Computed values

r2SCAN meta-GGA predicts that orthorhombic RbAg2Au3 (Cmmm) has a lowest principal resistivity ρ_min at 300 K (phonon scattering only) of 6.66 micro-ohm cm, a ratio of the resistivity along the least conductive direction to that along the most conductive of 3.59, a ρph(77 K) from Ziman's formula with r2SCAN of 2.68 micro-ohm cm, a r2SCAN phonon-limited TCR at 300 K of 0.339 % per K, an electron transport lifetime τtr at 300 K (Drude model, r2SCAN) of 14.8 fs and a plasma energy ħω_p (r2SCAN) of 5.30 eV.

DFT (PBEsol) predicts that Fe2Ir3Sn (Cmmm) has a lowest principal resistivity ρ_min at 300 K (phonon scattering only) of 30.60 micro-ohm cm, a magnitude of the mean phonon-limited current spin polarization of 0.00 % and a phonon-limited current spin polarization P, maximized over direction of 0.00 %.

r2SCAN meta-GGA predicts that trigonal Cs2Cl (P-3m1) (spin-orbit: if heavy) has a lowest principal resistivity ρ_min at 300 K (phonon scattering only) of 7.40 micro-ohm cm, a ratio of the resistivity along the least conductive direction to that along the most conductive of 132.77, a phonon-limited resistivity at 77 K from the Ziman formula (r2SCAN, including any spin-orbit correction) of 2.55 micro-ohm cm, a r2SCAN phonon-limited temperature coefficient of resistivity α at 300 K with any correction for spin-orbit coupling of 0.339 % per K, an electron Drude lifetime τD at T = 300 K from r2SCAN, with spin–orbit correction if any of 112.3 fs and a r2SCAN plasma energy including any spin-orbit correction of 1.99 eV.

r2SCAN meta-GGA predicts that hexagonal ZrN (P63/mmc) has a lowest principal resistivity ρ_min at 300 K (phonon scattering only) of 18.28 micro-ohm cm, a ratio of the resistivity along the least conductive direction to that along the most conductive of 2.63, a ρph(77 K) from Ziman's formula with r2SCAN of 2.13 micro-ohm cm, a r2SCAN phonon-limited TCR at 300 K of 0.458 % per K, an electron transport lifetime τtr at 300 K (Drude model, r2SCAN) of 29.0 fs and a plasma energy ħω_p (r2SCAN) of 2.33 eV. Experiment gives ZrN (Fm-3m) a plasma energy of 8.08 eV (film, Drude-Lorentz fit to a published dielectric function).

DFT (PBEsol) predicts that NaCa3Zr4N8 (R-3m) has a lowest principal resistivity ρ_min at 300 K (phonon scattering only) of 61.96 micro-ohm cm, a ratio of the resistivity along the least conductive direction to that along the most conductive of 1.42, a phonon-limited electrical resistivity at 77 K from the Ziman formula of 4.60 micro-ohm cm, a phonon-limited TCR at 300 K of 0.452 % per K, a τ_Drude(300 K) of 18.1 fs and a Drude plasma frequency ωp from PBEsol of 1.99 eV.

r2SCAN meta-GGA predicts that tetragonal ZrB2 (I41/amd) has a lowest principal resistivity ρ_min at 300 K (phonon scattering only) of 6.01 micro-ohm cm, a ratio of the resistivity along the least conductive direction to that along the most conductive of 1.06, a ρph(77 K) from Ziman's formula with r2SCAN of 0.22 micro-ohm cm, a r2SCAN phonon-limited TCR at 300 K of 0.560 % per K, an electron transport lifetime τtr at 300 K (Drude model, r2SCAN) of 116 fs and a plasma energy ħω_p (r2SCAN) of 2.60 eV.

r2SCAN meta-GGA gives RbCu6As2 (I4/mmm) a lowest principal resistivity ρ_min at 300 K (phonon scattering only) of 18.76 micro-ohm cm, a ratio of the resistivity along the least conductive direction to that along the most conductive of 17.68, a ρph(77 K) from Ziman's formula with r2SCAN of 5.45 micro-ohm cm, a r2SCAN phonon-limited TCR at 300 K of 0.348 % per K, an electron transport lifetime τtr at 300 K (Drude model, r2SCAN) of 8.7 fs and a plasma energy ħω_p (r2SCAN) of 4.54 eV.

r2SCAN meta-GGA predicts that Ni2Cu4Ga6Al3 (P4/mmm) (spin-orbit: if heavy) has a lowest principal resistivity ρ_min at 300 K (phonon scattering only) of 9.44 micro-ohm cm, a ratio of the resistivity along the least conductive direction to that along the most conductive of 2.52, a phonon-limited resistivity at 77 K from the Ziman formula (r2SCAN, including any spin-orbit correction) of 2.05 micro-ohm cm, a r2SCAN phonon-limited temperature coefficient of resistivity α at 300 K with any correction for spin-orbit coupling of 0.358 % per K, an electron Drude lifetime τD at T = 300 K from r2SCAN, with spin–orbit correction if any of 10.4 fs and a r2SCAN plasma energy including any spin-orbit correction of 6.32 eV.

DFT (PBEsol) gives cubic Fe7Ge (Im-3m) a lowest principal resistivity ρ_min at 300 K (phonon scattering only) of 28.96 micro-ohm cm, a mean spin polarization of the phonon-limited electrical conductivity of 62 %, a magnitude of the mean phonon-limited current spin polarization of 62 % and a phonon-limited current spin polarization P, maximized over direction of 62 %.

DFT (PBEsol) gives tetragonal MnAg3 (I4/mmm) a lowest principal resistivity ρ_min at 300 K (phonon scattering only) of 6.23 micro-ohm cm, a magnitude of the mean phonon-limited current spin polarization of 0.00 % and a phonon-limited current spin polarization P, maximized over direction of 0.00 %.

r2SCAN meta-GGA gives rhombohedral Hf2HgC (R-3m) a lowest principal resistivity ρ_min at 300 K (phonon scattering only) of 19.19 micro-ohm cm, a ratio of the resistivity along the least conductive direction to that along the most conductive of 2.31, a ρph(77 K) from Ziman's formula with r2SCAN of 4.24 micro-ohm cm, a r2SCAN phonon-limited TCR at 300 K of 0.379 % per K, an electron transport lifetime τtr at 300 K (Drude model, r2SCAN) of 11.3 fs and a plasma energy ħω_p (r2SCAN) of 4.28 eV.

r2SCAN meta-GGA predicts that tetragonal Ba4Nb3O10 (I4/mmm) has a lowest principal resistivity ρ_min at 300 K (phonon scattering only) of 14.30 micro-ohm cm.

r2SCAN meta-GGA predicts that ScOs2 (P63/mmc) has a lowest principal resistivity ρ_min at 300 K (phonon scattering only) of 34.59 micro-ohm cm, a ratio of the resistivity along the least conductive direction to that along the most conductive of 2.96, a ρph(77 K) from Ziman's formula with r2SCAN of 11.05 micro-ohm cm, a r2SCAN phonon-limited TCR at 300 K of 0.353 % per K, an electron transport lifetime τtr at 300 K (Drude model, r2SCAN) of 4.7 fs and a plasma energy ħω_p (r2SCAN) of 4.12 eV.

r2SCAN meta-GGA predicts that monoclinic Cu4AlSi (P21/m) (spin-orbit: if heavy) has a lowest principal resistivity ρ_min at 300 K (phonon scattering only) of 4.86 micro-ohm cm, a ratio of the resistivity along the least conductive direction to that along the most conductive of 1.88, a phonon-limited resistivity at 77 K from the Ziman formula (r2SCAN, including any spin-orbit correction) of 0.92 micro-ohm cm, a r2SCAN phonon-limited temperature coefficient of resistivity α at 300 K with any correction for spin-orbit coupling of 0.380 % per K, an electron Drude lifetime τD at T = 300 K from r2SCAN, with spin–orbit correction if any of 23.5 fs and a r2SCAN plasma energy including any spin-orbit correction of 5.44 eV.

DFT (PBEsol) gives rhombohedral GdFeNi2 (R-3m) a lowest principal resistivity ρ_min at 300 K (phonon scattering only) of 47.12 micro-ohm cm, a mean spin polarization of the phonon-limited electrical conductivity of -79 %, a magnitude of the mean phonon-limited current spin polarization of 79 % and a phonon-limited current spin polarization P, maximized over direction of 80 %.

r2SCAN meta-GGA gives Ti2Ag5B2 (P-3m1) (spin-orbit: if heavy) a lowest principal resistivity ρ_min at 300 K (phonon scattering only) of 4.82 micro-ohm cm, a ratio of the resistivity along the least conductive direction to that along the most conductive of 14.98, a phonon-limited resistivity at 77 K from the Ziman formula (r2SCAN, including any spin-orbit correction) of 1.08 micro-ohm cm, a r2SCAN phonon-limited temperature coefficient of resistivity α at 300 K with any correction for spin-orbit coupling of 0.378 % per K, an electron Drude lifetime τD at T = 300 K from r2SCAN, with spin–orbit correction if any of 28.1 fs and a r2SCAN plasma energy including any spin-orbit correction of 4.98 eV.

r2SCAN meta-GGA predicts that hexagonal Rb2KAg9Au6 (P6/mmm) has a lowest principal resistivity ρ_min at 300 K (phonon scattering only) of 5.30 micro-ohm cm, a ratio of the resistivity along the least conductive direction to that along the most conductive of 2.82, a ρph(77 K) from Ziman's formula with r2SCAN of 2.10 micro-ohm cm, a r2SCAN phonon-limited TCR at 300 K of 0.340 % per K, an electron transport lifetime τtr at 300 K (Drude model, r2SCAN) of 17.4 fs and a plasma energy ħω_p (r2SCAN) of 5.51 eV.

DFT (PBEsol) predicts that tetragonal TiFeCo4Ge2 (I41/amd) has a lowest principal resistivity ρ_min at 300 K (phonon scattering only) of 60.08 micro-ohm cm, a mean spin polarization of the phonon-limited electrical conductivity of -1 %, a magnitude of the mean phonon-limited current spin polarization of 1 % and a phonon-limited current spin polarization P, maximized over direction of 17 %.

DFT (PBEsol) predicts that tetragonal Sc2HfAu6 (I4/mmm) has a lowest principal resistivity ρ_min at 300 K (phonon scattering only) of 12.88 micro-ohm cm, a ratio of the resistivity along the least conductive direction to that along the most conductive of 3.57, a phonon-limited electrical resistivity at 77 K from the Ziman formula of 3.25 micro-ohm cm, a phonon-limited TCR at 300 K of 0.351 % per K, a τ_Drude(300 K) of 20.0 fs and a Drude plasma frequency ωp from PBEsol of 3.80 eV.

r2SCAN meta-GGA gives trigonal Na2Sr2N (P-3m1) (spin-orbit: if heavy) a lowest principal resistivity ρ_min at 300 K (phonon scattering only) of 5.80 micro-ohm cm, a ratio of the resistivity along the least conductive direction to that along the most conductive of 217.48, a phonon-limited resistivity at 77 K from the Ziman formula (r2SCAN, including any spin-orbit correction) of 1.64 micro-ohm cm, a r2SCAN phonon-limited temperature coefficient of resistivity α at 300 K with any correction for spin-orbit coupling of 0.355 % per K, an electron Drude lifetime τD at T = 300 K from r2SCAN, with spin–orbit correction if any of 39.3 fs and a r2SCAN plasma energy including any spin-orbit correction of 3.79 eV.

DFT (PBEsol) gives rhombohedral CaGdCoNi3 (R3m) a lowest principal resistivity ρ_min at 300 K (phonon scattering only) of 39.23 micro-ohm cm, a mean spin polarization of the phonon-limited electrical conductivity of 16 %, a magnitude of the mean phonon-limited current spin polarization of 16 % and a phonon-limited current spin polarization P, maximized over direction of 19 %.

DFT (PBEsol) predicts that rhombohedral Ca2YCu2Si2S (R-3m) has a lowest principal resistivity ρ_min at 300 K (phonon scattering only) of 14.37 micro-ohm cm, a ratio of the resistivity along the least conductive direction to that along the most conductive of 389.47, a phonon-limited electrical resistivity at 77 K from the Ziman formula of 2.83 micro-ohm cm, a phonon-limited TCR at 300 K of 0.385 % per K, a τ_Drude(300 K) of 21.8 fs and a Drude plasma frequency ωp from PBEsol of 3.23 eV.

r2SCAN meta-GGA predicts that orthorhombic Rb2Ag5Au5 (Pmmm) has a lowest principal resistivity ρ_min at 300 K (phonon scattering only) of 5.75 micro-ohm cm, a ratio of the resistivity along the least conductive direction to that along the most conductive of 3.54, a ρph(77 K) from Ziman's formula with r2SCAN of 2.48 micro-ohm cm, a r2SCAN phonon-limited TCR at 300 K of 0.340 % per K, an electron transport lifetime τtr at 300 K (Drude model, r2SCAN) of 16.4 fs and a plasma energy ħω_p (r2SCAN) of 5.22 eV.

r2SCAN meta-GGA predicts that ThCr2Si2-type ScCo2Si2 has a lowest principal resistivity ρ_min at 300 K (phonon scattering only) of 9.02 micro-ohm cm, a ratio of the resistivity along the least conductive direction to that along the most conductive of 2.08, a ρph(77 K) from Ziman's formula with r2SCAN of 1.38 micro-ohm cm, a r2SCAN phonon-limited TCR at 300 K of 0.402 % per K, an electron transport lifetime τtr at 300 K (Drude model, r2SCAN) of 20.6 fs and a plasma energy ħω_p (r2SCAN) of 4.15 eV.

r2SCAN meta-GGA predicts that orthorhombic RbPt2Cd3 (Cmcm) has a lowest principal resistivity ρ_min at 300 K (phonon scattering only) of 31.36 micro-ohm cm, a ratio of the resistivity along the least conductive direction to that along the most conductive of 2.31, a ρph(77 K) from Ziman's formula with r2SCAN of 9.38 micro-ohm cm, a r2SCAN phonon-limited TCR at 300 K of 0.340 % per K, an electron transport lifetime τtr at 300 K (Drude model, r2SCAN) of 12.5 fs and a plasma energy ħω_p (r2SCAN) of 3.09 eV.

DFT (PBEsol) gives cubic MgCuBe4 (F-43m) a lowest principal resistivity ρ_min at 300 K (phonon scattering only) of 12.39 micro-ohm cm, a ratio of the resistivity along the least conductive direction to that along the most conductive of 1.00, a phonon-limited electrical resistivity at 77 K from the Ziman formula of 0.65 micro-ohm cm, a phonon-limited TCR at 300 K of 0.514 % per K, a τ_Drude(300 K) of 14.0 fs and a Drude plasma frequency ωp from PBEsol of 5.32 eV.

r2SCAN meta-GGA predicts that tetragonal CaCo2Si2 (I4/mmm) has a lowest principal resistivity ρ_min at 300 K (phonon scattering only) of 8.40 micro-ohm cm, a ratio of the resistivity along the least conductive direction to that along the most conductive of 1.68, a ρph(77 K) from Ziman's formula with r2SCAN of 1.06 micro-ohm cm, a r2SCAN phonon-limited TCR at 300 K of 0.406 % per K, an electron transport lifetime τtr at 300 K (Drude model, r2SCAN) of 25.0 fs and a plasma energy ħω_p (r2SCAN) of 4.12 eV.

DFT (PBEsol) gives rhombohedral Mg3B4O (R-3m) a lowest principal resistivity ρ_min at 300 K (phonon scattering only) of 10.69 micro-ohm cm, a ratio of the resistivity along the least conductive direction to that along the most conductive of 6.31, a phonon-limited electrical resistivity at 77 K from the Ziman formula of 0.27 micro-ohm cm, a phonon-limited TCR at 300 K of 0.621 % per K, a τ_Drude(300 K) of 14.7 fs and a Drude plasma frequency ωp from PBEsol of 4.74 eV.

r2SCAN meta-GGA predicts that trigonal Sr2YN2 (P-3m1) (spin-orbit: if heavy) has a lowest principal resistivity ρ_min at 300 K (phonon scattering only) of 4.14 micro-ohm cm, a ratio of the resistivity along the least conductive direction to that along the most conductive of 146.37, a phonon-limited resistivity at 77 K from the Ziman formula (r2SCAN, including any spin-orbit correction) of 0.70 micro-ohm cm, a r2SCAN phonon-limited temperature coefficient of resistivity α at 300 K with any correction for spin-orbit coupling of 0.405 % per K, an electron Drude lifetime τD at T = 300 K from r2SCAN, with spin–orbit correction if any of 152.0 fs and a r2SCAN plasma energy including any spin-orbit correction of 2.28 eV.

DFT (PBEsol) predicts that cubic Dy2IrAg (Fm-3m) has a lowest principal resistivity ρ_min at 300 K (phonon scattering only) of 15.28 micro-ohm cm, a ratio of the resistivity along the least conductive direction to that along the most conductive of 1.00, a phonon-limited electrical resistivity at 77 K from the Ziman formula of 3.29 micro-ohm cm, a phonon-limited TCR at 300 K of 0.342 % per K, a τ_Drude(300 K) of 12.5 fs and a Drude plasma frequency ωp from PBEsol of 5.07 eV.

DFT (PBEsol) gives rhombohedral Na5Ca2LaN2 (R-3m) a lowest principal resistivity ρ_min at 300 K (phonon scattering only) of 6.62 micro-ohm cm, a ratio of the resistivity along the least conductive direction to that along the most conductive of 55.06, a phonon-limited electrical resistivity at 77 K from the Ziman formula of 1.58 micro-ohm cm, a phonon-limited TCR at 300 K of 0.367 % per K, a τ_Drude(300 K) of 31.9 fs and a Drude plasma frequency ωp from PBEsol of 3.95 eV.

r2SCAN meta-GGA gives CaCu5-type YCu5 (P6/mmm) (spin-orbit: if heavy) a lowest principal resistivity ρ_min at 300 K (phonon scattering only) of 5.48 micro-ohm cm, a ratio of the resistivity along the least conductive direction to that along the most conductive of 2.19, a phonon-limited resistivity at 77 K from the Ziman formula (r2SCAN, including any spin-orbit correction) of 1.50 micro-ohm cm, a r2SCAN phonon-limited temperature coefficient of resistivity α at 300 K with any correction for spin-orbit coupling of 0.355 % per K, an electron Drude lifetime τD at T = 300 K from r2SCAN, with spin–orbit correction if any of 15.4 fs and a r2SCAN plasma energy including any spin-orbit correction of 6.08 eV.